Computed values

crystal	symmetry	case	functional	remark	result	lab value
rock-salt zirconium(IV) carbide	-	-	PBE	without LO-TO splitting	highest phonon wavenumber at q = 0 (without LO–TO splitting) 417 cm⁻¹	zone-centre TO phonon 13 THz (zone-centre optical mode, TO and LO not distinguished)
ordered WS0.5Se1.5	P3m1	ε_[1-100] = -1%, uniaxial	GFN1-xTB (tight binding)	-	cell volume per atom 18 Å3/atom	-
ordered In0.5Al0.5P0.5As0.5	P3m1	-	HSE06@PBE	-	computed minimum direct band gap 1.301 eV	-
zirconium(IV) telluride	-	sheet, biaxial in-plane strain ε = +3%	PBEsol	-	E_vac − EF 5.0 eV	-
GeBi4Te7	P-3m1	-	rev-vdW-DF2	-	cell volume per atom 34 Å3/atom	-
ordered Mg0.125Cd0.5Zn0.375O	Pm	uniaxially strained by +2.4% along [001], zero transverse strain	SevenNet-0 (machine-learned potential)	-	total energy per atom referenced to zero strain 3.828 meV/atom; tension-positive uniaxial stress 3.488 GPa	-
ordered Sn0.25Ge0.25Si0.5O2	P1	(001) in-plane biaxial strain of -1.5%	PET-OMat-S (machine-learned potential)	-	cell volume per atom 17 Å3/atom	-
Cs2AgAsBr6	P4/mmm	-	PBE	-	mean density of states in a window of roughly ±0.2 eV centred on EF 0.134 states/eV per atom	-
Pd2Ag3	P4/mmm	-	EAM (force field)	-	single-crystal elastic constant C11 114.9 GPa; single-crystal elastic constant C12 136.9 GPa; single-crystal elastic constant C13 112.3 GPa; single-crystal elastic constant C33 128.9 GPa; single-crystal elastic constant C44 58.15 GPa	-
TiTaN2	P4/mmm	-	PBE	-	a-axis length 3.075 Å; c-axis length 4.324 Å; mass density 10.43 g/cm3; mean distance to the closest neighbouring atom 2.162 Å	-
LiLaZn4Ge4	P4mm	-	PBE	doubtful: it includes the strain energy of another functional's geometry	E_f -0.3 eV per atom	-
ZrAg	R-3m	-	TPSS	-	mean density of states in a window of roughly ±0.2 eV centred on EF 1.063 states/eV per atom; mean magnitude of the group velocity on the Fermi surface 3.960 10⁵ m/s	-
TiCo4Ni3Si4	Pm	-	PET-OMat-S (machine-learned potential)	without LO-TO splitting	highest phonon wavenumber at q = 0 (without LO–TO splitting) 458 cm⁻¹	-
CuGaS2	P3m1	-1% biaxial strain in the (0001) plane	PBEsol	-	cell volume per atom 19 Å3/atom	unstrained CuGaS2 (I-42d): volume 18.72 Å³/atom (diffraction)
IrCu	P-6m2	-	PBE	-	product of resistivity and electron mean free path in the ab plane 6.023 10⁻¹⁶ Ω m²; c-axis resistivity–mean free path product 8.969 10⁻¹⁶ Ω m²; Poisson's ratio from the Hill-averaged bulk and shear moduli 0.335; longitudinal acoustic velocity (polycrystalline average) 4.730 km/s; shear sound speed (polycrystalline) 2.354 km/s; θD from elastic constants 329.9 K	-
PbRuO3	I4/mcm	-	r2SCAN	-	E_f -1.2 eV per atom	-
Zn	R-3m	-	SevenNet-l3i5 (machine-learned potential)	-	single-crystal elastic constant C11 74.37 GPa; single-crystal elastic constant C12 71.56 GPa; single-crystal elastic constant C13 74.43 GPa; single-crystal elastic constant C33 87.07 GPa; single-crystal elastic constant C44 7.20 GPa	-
barium zirconium oxide	I4/mcm	ε_[001] = -0.5%, uniaxial	SevenNet-0 (machine-learned potential)	-	total energy per atom referenced to zero strain 0.290 meV/atom; tension-positive uniaxial stress -1.230 GPa	-
KCr4F13	I-4	-	r2SCAN	-	magnetic moment per atom 0.0 μB per atom	-
niobium(III) nitride	P63mc	at 9 gigapascals	PBEsol	-	mean density of states in a window of roughly ±0.2 eV centred on EF 0.286 states/eV per atom; mean magnitude of the group velocity on the Fermi surface 3.222 10⁵ m/s	-
Sr2V3O9	Cc	-	PBE+U	-	largest on-site spin moment 1.030 μB	-
diamond cubic elemental silicon	-	-	HSE06	-	computed Eg 1.2 eV	band gap 1.12 eV (diamond structure)
ordered Hg0.5Zn0.5Se	P3m1	-	SevenNet-0 (machine-learned potential)	-	lowest q = 0 optical phonon frequency ν_opt (minus sign if imaginary) 33.93 cm⁻¹	-
sodium plumbite	C2/c	-	PBE	-	mass density 4.643 g/cm3; mean distance to the closest neighbouring atom 2.224 Å; a-axis length 7.603 Å; b 10.59 Å; c-axis length 6.161 Å; interaxial angle β in the conventional cell 124.7 deg	-